Q: What does B3LYP give for NaMgF3 (sodium magnesium fluoride) in Pnma?
A: The calculated smallest valence-to-conduction band separation at the same k-point is 9.41 eV.

Task: estimate the G0W0 from PBE result for In2Te3 (indium telluride) in Imm2 (r2SCAN+rVV10 optimized structure).
Answer: calculated smallest valence-to-conduction band separation at the same k-point 0.94 eV
In experiments on In2Te3 (F-43m), the smallest direct gap is 1.14 eV (298 K).

Q: What does r2SCANh give for CdI2-type GeI2 in P-3m1 (r2SCAN+rVV10 optimized structure)?
A: The calculated smallest valence-to-conduction band separation at the same k-point is 2.71 eV.
Measurements on it find a band gap of 2.59 eV (optical measurement).

Task: estimate the LAK result for clausthalite (PbSe) (r2SCAN+rVV10 optimized structure).
Answer: calculated smallest valence-to-conduction band separation at the same k-point 0.95 eV
In the lab, it shows a smallest direct gap of 0.29 eV (rocksalt, 300 K, direct).

Task: estimate the HSEsol result for triclinic ZnMoO4.
Answer: calculated smallest valence-to-conduction band separation at the same k-point 5.32 eV
In experiments on it, the optical gap is 3.96 eV (roughly, as the cut-off of a 2 mm thickness, at an unstated temperature, by optical transmission, on a single crystal).

Task: estimate the DD-RSH-CAM with spin-orbit coupling result for CaTaO2N in Pmc21 (r2SCAN-optimized structure).
Answer: calculated smallest valence-to-conduction band separation at the same k-point 3.14 eV
Experiment gives CaTaO2N (perovskite, Pnma) a band gap of 2.4 eV.

Q: What does B3LYP give for 1T-ZrSe2 in P-3m1 (on the r2SCAN+rVV10 structure) (remark: it relaxed far from the starting structure)?
A: The calculated smallest valence-to-conduction band separation at the same k-point is 2.16 eV.
In the lab, it shows a smallest direct gap of 1.61 eV.

Q: What does MS2 give for LiClO4 in Pnma?
A: The calculated smallest valence-to-conduction band separation at the same k-point is 6.91 eV.

Q: What does r2SCANh give for Cs2AgSbCl6 double perovskite?
A: The calculated smallest valence-to-conduction band separation at the same k-point is 3.28 eV.

Q: What does hybrid DFT (HSE06) give for BaZnOS in Cmcm?
A: The calculated smallest valence-to-conduction band separation at the same k-point is 3.63 eV.

Task: estimate the revTPSS result for spinel ZnSc2S4.
Answer: calculated smallest valence-to-conduction band separation at the same k-point 0.64 eV
Measurements on it find a band gap of 2.1 eV (powder, 300 K, optical).

Task: estimate the TASK result for Cd4As2Br3 in Pa-3 (r2SCAN+rVV10 optimized structure).
Answer: calculated smallest valence-to-conduction band separation at the same k-point 2.31 eV

Task: estimate the G0W0 from r2SCAN result for orthorhombic LaGaO3 in Pnma (r2SCAN-optimized structure).
Answer: calculated smallest valence-to-conduction band separation at the same k-point 5.95 eV
When LaGaO3 (Pnma) is measured, the band gap is 4.4 eV (orthorhombic perovskite).

Q: What does hybrid DFT (HSE06) give for KCN in Pmmn?
A: The calculated smallest valence-to-conduction band separation at the same k-point is 7.19 eV.

Q: What does MS2 give for RbTiO(PO4) in Pna21?
A: The calculated smallest valence-to-conduction band separation at the same k-point is 3.48 eV.
In experiments on it, the optical gap is 3.22 eV (along c, polarized transmission).

Q: What does mBJ give for chalcopyrite CuGaTe2 (r2SCAN+rVV10 optimized structure)?
A: The calculated smallest valence-to-conduction band separation at the same k-point is 1.16 eV.
Experimentally, it has a band gap of 1.24 eV (chalcopyrite).